First-principles data

[DFT (r2SCAN)] CaLaMgTaO6 [P21], temperature: 300: phonon thermal conductivity κph in the direction where it is highest, from the Boltzmann equation with r2SCAN at room temperature = 4.02 W/(m·K), isotropic average of the lattice thermal conductivity tensor at room temperature without isotopic disorder (phonon Boltzmann equation, r2SCAN meta-GGA) = 3.67 W/(m·K), fractional four-phonon contribution to the inverse lifetime of heat-carrying phonons at room temperature from Boltzmann transport theory at the r2SCAN level = 4.9 %, cutoff MFP giving half of the total lattice thermal conductivity at room temperature by the BTE with the r2SCAN meta-GGA = 55.0 nm, BTE-calculated LTC along the a axis at room temperature using r2SCAN = 4.02 W/(m·K), κph(300 K) parallel to b from the Peierls–Boltzmann equation at the r²SCAN level = 3.42 W/(m·K)
[r²SCANh, of the electrons alone, at long wavelengths] ferroelectric LiTaO3 [R3c]: n_max − n_min = 0.002, index of refraction = 2.097 [measured: size of the birefringence 0.002 (stoichiometric composition), refractive index 2.18 (at 633 nm, zero field)]
[r²SCAN+rVV10] tetragonal CuMg2InSe4 [I-42m]: E_form = -0.97 eV atom⁻¹
[DFT (r2SCAN)] B2 CaCd, spin-orbit: if heavy: r2SCAN resistivity of a square wire of width 8 nm at room temperature, including any spin-orbit correction = 17.5 μΩ·cm
[r²SCANh] rhombohedral Ba2BiSbO6: V/N = 15.6 Å³/atom [measured: volume 15.66 Å³/atom (diffraction)]
[DD-r²SCANH with spin-orbit coupling] tetragonal LiBeAs [P4/nmm]: energy by which the lowest direct gap exceeds the band gap with the DD-r2SCANH functional = 0.33 eV
[DFT (r2SCAN)] cubic Nd2Pt2O7 [Fd-3m]: shear modulus = 89 GPa, Young's modulus E = 233 GPa
[DFT (r2SCAN)] monoclinic ZnScGaO4 [P2/m]: E_form = -2.59 eV atom⁻¹
[r²SCAN+rVV10] tetragonal Cu2BeGeTe4 [I-4], (110) slab: specific surface energy = 0.59 J/m2
[r²SCAN+rVV10] orthorhombic InGaS3 [Cmc21]: E_form = -0.80 eV atom⁻¹
[r²SCAN+D4] orthorhombic AuSbSe [Pca21]: V/N = 26.4 Å³/atom
[DFT (r2SCAN)] rhombohedral Ba2Zr7O16 [R-3]: optical dielectric constant calculated with r2SCAN = 4.60
[r²SCAN+U] rutile-type MnF2, (210) slab: specific surface energy = 0.68 J/m2
[strained cells' stresses (r²SCAN+rVV10)] orthorhombic Mg4Te3Se [Pmm2], temperature: 600, bands: hse06, carriers: holes, doping: 19: longitudinal modulus CL as entered in AMSET = 60 GPa
[DFT (r2SCAN)] rhombohedral Sr2NiSi [R3m]: bulk elastic modulus = 24 GPa
[DFT (r2SCAN)] monoclinic Ti3MoB4 [Pm]: ρ = 5.64 g/cm^3, decomposition energy (negative if stable) = -2 meV per atom, cohesive energy per atom = 6.44 eV atom⁻¹, DOS at EF = 0.39 per eV per atom
[DFT (r2SCAN)] tetragonal TlGaTe2 [I4/mcm]: bulk elastic modulus = 25 GPa
[r²SCAN+rVV10] triclinic Ag4TeS5 [P-1], (001) slab: E_vac − E_VBM = 4.66 eV
[DFT (r2SCAN)] rock salt InN [Fm-3m]: computed bandgap energy = 0.43 eV [measured: InN (P63mc): band gap 0.7 eV (photoluminescence)]
[Boltzmann equation in the hybrid HSE06, with Hf's mass set to 28.1] hafnon (HfSiO4), temperature: 300, grain: 20, mass of: Hf, mass: 28.1: mean LTC at room temperature and 20 nm grain size from BTE calculations with the HSE06 hybrid functional after changing one element's atomic mass = 11.16 W/(m·K)
[r²SCAN+rVV10] tetragonal RbLiTe [P4/nmm]: phonon thermal conductivity κph in the direction where it is highest, from the Boltzmann equation with r2SCAN at room temperature = 2.75 W/(m·K)
[DFT (r2SCAN)] PrPdGeSi [Cmcm]: width of the photon-energy range with indefinite permittivity = 0.00 eV, chroma in the L*a*b* color space = 2, L* colour parameter = 77, a* (+ red, − green) = 0.00, color coordinate b* = 2, plasma energy (minimum over polarisation directions) = 3.46 eV
[hybrid DFT (HSE06)] monoclinic Ba2TiO4 [P21/c]: computed bandgap energy = 5.74 eV
[hybrid DFT (HSE06)] AgCdGaTe3 [Cm]: computed direct gap Eg^dir = 0.75 eV, computed band gap with SOC = 0.60 eV
[DFT (r2SCAN)] orthorhombic Sr2PtGe2 [Immm]: V/N = 25.1 Å³/atom
[DFT (r2SCAN)] rhombohedral Re2C [R3m]: shear modulus = 269 GPa, Young's modulus E = 664 GPa
[r²SCAN+DMFT at 600 K with no U on the anions] monoclinic Li3Mn2Cl8 [P2/c], double counting: following, bands: r2scan, kelvin: 600, wavelength: 633: paramagnetic-phase gap from DMFT optics = 1.2 eV, R(633 nm) from DMFT = 9 %, DMFT absorption coefficient at 633 nm = 0.3 per μm, photon energy at which an insulator's DMFT absorption coefficient reaches 5 μm⁻¹ = 3.0 eV, fraction of incident solar energy absorbed by the 200 nm insulating layer in DMFT = 12 %
[DD-r²SCANH] orthorhombic Li2SiS3 [Cmc21]: computed bandgap energy = 5.05 eV
[r²SCAN, with independent particles] monoclinic In5Te [Cm]: k_film(193 nm) = 1.77, film refractive index at 193 nm = 0.52
[BSE on r²SCAN] orthorhombic Zn2TaN3 [Cmc21]: N K-edge linear dichroism = 1.10 Mb, BSE depth of the lowest-energy N K-edge XAS peak below the CBM = -1.5 eV
[r²SCAN+rVV10] monoclinic Ca3Ge2As4 [P21/c]: shear modulus = 37 GPa, Young's modulus E = 91 GPa
[r²SCAN+rVV10] tetragonal Rb5AgI4 [I4/mmm]: V/N = 48.2 Å³/atom